First-principles data

formula  symmetry  case  theory  remark  average volume per atom [Å^3/atom]  experiment
3R-molybdenum disulfide  R3m, rhombohedral  pressure: 4 GPa  vdW-DF-cx  -  16.5  MoS2 (R3m) at ambient pressure: volume 17.61 Å³/atom (diffraction)
barium (Ba)  Im3̄m, cubic  ε_biax = -1.5% in the (001) plane  DFT (PBEsol)  -  57.3  unstrained Ba (Im-3m): volume 63.44 Å³/atom (300 K, diffraction)
Ag₆IrSc  Fm3̄m, cubic  -  r2SCAN+SOC  -  17.1  -
CNNb₂Ti₂  Pm, monoclinic  -  r2SCAN+D3(BJ)  -  13.1  -
CoAu2CuSn2  Immm  +1.5% uniaxial strain along [100]  DFT (PBEsol)  not the ground state  17.3  -
As₄Ga₅Sb  R3m, rhombohedral  -  HISS+SOC  -  23.6  -
LiAlO2  Pna21  -  DFT (PBEsol)  -  10.1  LiAlO2 (P41212): volume 10.43 Å³/atom (345 K, diffraction)
AuCaSnZn₂  I4mm, tetragonal  -  r2SCAN+SOC  -  21.3  -
MgO₂Zn  Pmmn, orthorhombic  -  MS-PBEl  -  9.8  -
Al₃Co₂Cu  Cmmm, orthorhombic  -  r2SCAN+rVV10  -  11.7  -
CaAg2Se2  P-3m1  -  DFT (PBEsol)  -  22.2  -
Ag₈Ge  I4/mmm, tetragonal  -  DFT (PBEsol)  -  16.7  -
fluorite-type nickel disilicide  -  ε_biax = -1.5% in the (110) plane  r2SCAN+rVV10  -  12.7  unstrained NiSi2 (Fm-3m): volume 13.17 Å³/atom (diffraction)
double perovskite Sr2AlTaO6  Fm-3m  at 8 GPa  DFT (PBEsol)  -  11.3  -
cesium hexafluorotitanate (Cs₂TiF₆)  P3̄m1, trigonal  -  optB88-vdW  -  18.3  volume 18.59 Å³/atom (295 K, diffraction)
HfW2NbSi4  Pmm2  -  PET-OMat-S (machine-learned potential)  -  16.0  -
IMgO₆Tl  P312, trigonal  pressure: 16 GPa  r2SCAN meta-GGA  -  11.0  -
Bi₂GeTe₄  R3̄m, rhombohedral  uniaxially strained by -1% along [0001]  GFN1-xTB (tight binding)  -  28.1  unstrained Bi2GeTe4 (R-3m): volume 29.61 Å³/atom (diffraction)
Al₂MnV  F4̄3m, cubic  uniaxially strained by -3% along [110]  PET-OMat-S (machine-learned potential)  -  12.9  -
AuHf₃Ru₂  P4/mmm, tetragonal  -  r2SCAN+rVV10  -  17.6  -
NZr₂  P4₂/mnm, tetragonal  -  SevenNet-0 (machine-learned potential)  -  16.2  -
Ag₃Ru₅  Amm2, orthorhombic  -  r2SCAN+SOC  -  15.2  -
HfMoZn₄  F4̄3m, cubic  -  SevenNet-0 (machine-learned potential)  -  15.1  -
Ag₄SbSn  P4mm, tetragonal  -  HSE06 hybrid DFT  -  20.9  -
AuPdSc₂  P4/mmm, tetragonal  -  rMS-RPBEl  -  18.9  -
Na₂Te₄TiTl₂  C222, orthorhombic  -  PET-MAD-S 1.6 (machine-learned potential)  -  42.0  -
O₄ScSr₂  I4/mmm, tetragonal  -  DFT-LDA  -  14.3  -
Nb₂Ni  P6₃/mmc, hexagonal  -  HSE06 hybrid DFT  -  15.4  -
AgAu₂ScSi₂  Amm2, orthorhombic  -  HSE06 hybrid DFT  -  17.5  -
wurtzite cadmium selenide  -  ε_biax = -1% in the (101̄0) plane  PET-OMat-S (machine-learned potential)  -  29.6  unstrained CdSe (P63mc): volume 28.05 Å³/atom (diffraction)
Gd₃MoO₆  R3̄, rhombohedral  -  DFT (PBEsol)  doubtful  14.2  -
Na₂SScSe₃Y  Pm, monoclinic  -  DFT (PBEsol)  -  23.0  -